When cubic Sc-Cu-Al compound Sc<sub>2</sub>CuAl (Fm-3m) is calculated with r2SCAN, the average volume per atom is 18 Å3/atom.

We ran r²SCAN+rVV10 on MgGeO<sub>3</sub> ilmenite and found that its average volume per atom is 10 Å3/atom. In the lab, MgGeO3 (R-3) shows a volume of 9.67 Å³/atom (diffraction).

We ran r2SCAN on Ti2SnC MAX phase (P63/mmc) and found that its average volume per atom is 15 Å3/atom.

We ran r2SCAN on SrCdF4 (P4/mmm) and found that its average volume per atom is 15 Å3/atom.